Calculated properties

scandium osmium silicide (Sc₆OsSi) (Pm3̄) | r²SCAN | volume 20.2 Å³ per atom
sodium rhodium germanide (NaRhGe) (Pnma) | r²SCAN | volume 17.4 Å³ per atom
intermetallic Ca₈Au₃ (R3̄m) | r²SCAN | volume 36.0 Å³ per atom
Fe3N (C2221) | r²SCAN | volume 10.5 Å³ per atom [experimental value: Fe3N (P6322): volume = 10.58 Å³/atom (diffraction)]
Na2CdSe2 (P-4m2) | r2SCAN+rVV10 | volume 26.4 Å³ per atom
ScCoSn (Cm) | r²SCAN | volume 19.2 Å³ per atom
lithium chromium chloride (Li₂CrCl₄) (Fdd2) | r2SCAN+U | volume 21.4 Å³ per atom [experimental value: Li2CrCl4 (C2/c): volume = 20.39 Å³/atom (diffraction)]
intermetallic RbPt₂HgTl (I4̄m2) | r²SCAN | volume 25.2 Å³ per atom
magnesium copper phosphide (MgCuP) (F4̄3m) | r²SCAN | volume 16.2 Å³ per atom
indium tin chloride (InSnCl₅) (P2₁) | HSEsol | volume 30.9 Å³ per atom
sodium manganese fluoride (NaMn₂F₆) (P1̄) | PBE | volume 14.7 Å³ per atom
rhombohedral gadolinium chromium borate | r2SCAN+U | volume 9.8 Å³ per atom